- Pd3MoSe5 (palladium molybdenum selenide) (R3, no. 146): DFT (PBEsol) (remark: without LO-TO splitting) highest phonon wavenumber at q = 0 (without LO–TO splitting) 276 cm^-1
- alpha-tungsten hexachloride: PET-OMAD-S+D3(BJ) (machine-learned potential) (remark: without LO-TO splitting) highest phonon wavenumber at q = 0 (without LO–TO splitting) 404 cm^-1 [lab value: highest zone-centre phonon = 409 cm⁻¹ (powder, 295 K, FT-Raman)]
- Al3PAs2 (I-4m2, no. 119), (110) in-plane biaxial strain of +1.6%: DFT (r2SCAN) (remark: without LO-TO splitting) highest phonon wavenumber at q = 0 (without LO–TO splitting) 430 cm^-1
- Hf3S3SeTe2 (P31m, no. 157): rVV10 (remark: without LO-TO splitting) highest phonon wavenumber at q = 0 (without LO–TO splitting) 276 cm^-1
- Sc3In2Al2N7 (scandium indium aluminum nitride) (R-3m, no. 166): PBE0 (remark: without LO-TO splitting) highest phonon wavenumber at q = 0 (without LO–TO splitting) 738 cm^-1
- zinc(II) selenide (ZnSe) (P3m1, no. 156), (0001) in-plane biaxial strain of +1%: DFT (PBEsol) (remark: without LO-TO splitting) highest phonon wavenumber at q = 0 (without LO–TO splitting) 241 cm^-1 [lab value: unstrained ZnSe (zincblende, F-43m): highest zone-centre phonon = 207 cm⁻¹ (Raman scattering)]
- Li-Al compound Li8Al (I4/mmm, no. 139): DFT (r2SCAN) (remark: without LO-TO splitting) highest phonon wavenumber at q = 0 (without LO–TO splitting) 343 cm^-1
- Ti-Mo-Al compound TiMo2Al9 (Fmmm, no. 69): PET-OMAD-S (machine-learned potential) (remark: without LO-TO splitting) highest phonon wavenumber at q = 0 (without LO–TO splitting) 393 cm^-1
- In2MnCdF6 (indium manganese cadmium fluoride) (Fm-3m, no. 225): DFT (PBEsol) (remark: not the ground state; without LO-TO splitting) highest phonon wavenumber at q = 0 (without LO–TO splitting) 442 cm^-1
- TeP2O6F2 (P-3, no. 147): HSE06+D3 (remark: without LO-TO splitting) highest phonon wavenumber at q = 0 (without LO–TO splitting) 1090 cm^-1
- Li2PbGeS4 (I-42m): DFT (r2SCAN) (remark: without LO-TO splitting) highest phonon wavenumber at q = 0 (without LO–TO splitting) 391 cm^-1
- ThOsH6 (thorium osmium hydride) (R-3m, no. 166), under an applied pressure of 6 GPa: DFT (PBEsol) (remark: without LO-TO splitting) highest phonon wavenumber at q = 0 (without LO–TO splitting) 2076 cm^-1
- Ti-Co compound TiCo7 (Fm-3m, no. 225): MACE-MPA-0 (machine-learned potential) (remark: without LO-TO splitting) highest phonon wavenumber at q = 0 (without LO–TO splitting) 272 cm^-1
- cesium lead tribromide (CsPbBr3) (I4/mcm, no. 140), (110) in-plane biaxial strain of -0.8%: DFT (r2SCAN) (remark: without LO-TO splitting) highest phonon wavenumber at q = 0 (without LO–TO splitting) 160 cm^-1
- CaInFeF6 (calcium indium iron fluoride) (P312, no. 149): DFT (PBEsol) (remark: without LO-TO splitting) highest phonon wavenumber at q = 0 (without LO–TO splitting) 451 cm^-1
- MgCd2ZnTe4 (I-4): PET-MAD-S 1.6 (machine-learned potential) (remark: without LO-TO splitting) highest phonon wavenumber at q = 0 (without LO–TO splitting) 257 cm^-1